{"formula": "CsAgBr2Cl", "sg": "I4/mmm", "case": "neutral Ag vacancy (next to 4 Br and 2 Cl), 30-atom cell", "xc": "PBEsol", "theoretical largest eigenvalue gap in the neighborhood of the Fermi level [eV]": 2.127, "theoretical energy of the lowest unoccupied state relative to the highest occupied state [eV]": 0.000}
{"formula": "monoclinic Ba2LaTaO6", "sg": "C2/m, #12", "case": "rubidium substituting for barium, Rb doping level: 25%", "xc": "r2SCAN", "theoretical largest eigenvalue gap in the neighborhood of the Fermi level [eV]": 3.914, "theoretical energy of the lowest unoccupied state relative to the highest occupied state [eV]": 0.234}
{"formula": "spinel MgIn2Se4", "case": "neutral indium-on-magnesium antisite defect, calculated in a cell of 28 atoms", "xc": "r2SCAN+D3(BJ)-ATM", "theoretical largest eigenvalue gap in the neighborhood of the Fermi level [eV]": 1.052, "theoretical energy of the lowest unoccupied state relative to the highest occupied state [eV]": 0.000}
{"formula": "cubic SiC2N4", "sg": "Pn-3m, #224", "xc": "HSE06", "theoretical largest eigenvalue gap in the neighborhood of the Fermi level [eV]": 5.386, "theoretical energy of the lowest unoccupied state relative to the highest occupied state [eV]": 5.386}
{"formula": "tetragonal Cs2PtCl4", "sg": "P4/mmm, #123", "case": "neutral chlorine vacancy, calculated in a cell of 28 atoms", "xc": "HSE06", "theoretical largest eigenvalue gap in the neighborhood of the Fermi level [eV]": 2.404, "theoretical energy of the lowest unoccupied state relative to the highest occupied state [eV]": 2.404, "net magnetic moment of the simulation cell (spin only) [μB]": 1, "maximum spin magnetic moment on a single atom [μB]": 0.560}
{"formula": "monoclinic BiO2", "sg": "C2/c, #15", "xc": "sX-LDA", "theoretical largest eigenvalue gap in the neighborhood of the Fermi level [eV]": 2.161, "theoretical energy of the lowest unoccupied state relative to the highest occupied state [eV]": 2.161, "observed": "band gap 2.0 eV (powder)"}
{"formula": "rhombohedral InGa6P7", "sg": "R3m, #160", "case": "neutral gallium vacancy (site 6 of 6), calculated in a cell of 42 atoms", "xc": "PBEsol", "remark": "doubtful: the moment doesn't fit the electron count, so bands are partly filled on this k-mesh", "theoretical largest eigenvalue gap in the neighborhood of the Fermi level [eV]": 0.604, "theoretical energy of the lowest unoccupied state relative to the highest occupied state [eV]": 0.000}
{"formula": "tetragonal YGa6AlN8", "sg": "P-42m, #111", "xc": "HSE06", "theoretical largest eigenvalue gap in the neighborhood of the Fermi level [eV]": 3.088, "theoretical energy of the lowest unoccupied state relative to the highest occupied state [eV]": 3.088}
{"formula": "monoclinic Cd2ZnSSe2", "sg": "Pm, #6", "case": "neutral zinc self-interstitial, calculated in a cell of 48 atoms", "xc": "B3PW91", "theoretical largest eigenvalue gap in the neighborhood of the Fermi level [eV]": 1.423, "theoretical energy of the lowest unoccupied state relative to the highest occupied state [eV]": 1.423}
{"formula": "BeCdGe2P4", "sg": "I-4", "case": "Pb substituting for Ge (site 1 of 2), 1 in 10", "xc": "N12-SX", "theoretical largest eigenvalue gap in the neighborhood of the Fermi level [eV]": 1.664, "theoretical energy of the lowest unoccupied state relative to the highest occupied state [eV]": 1.664}
{"formula": "monoclinic SnTiF6", "sg": "C2/c, #15", "case": "neutral tin-on-titanium antisite defect, calculated in a cell of 48 atoms", "xc": "HSE06", "theoretical largest eigenvalue gap in the neighborhood of the Fermi level [eV]": 4.112, "theoretical energy of the lowest unoccupied state relative to the highest occupied state [eV]": 4.112}
{"formula": "ilmenite-type MgGeO3", "sg": "R-3, #148", "xc": "evGW@r2SCAN", "theoretical largest eigenvalue gap in the neighborhood of the Fermi level [eV]": 7.356, "theoretical energy of the lowest unoccupied state relative to the highest occupied state [eV]": 7.356, "observed": "MgGeO3 (Pbca): optical gap 5.68 eV (polycrystal, 295 K, diffuse reflectance)"}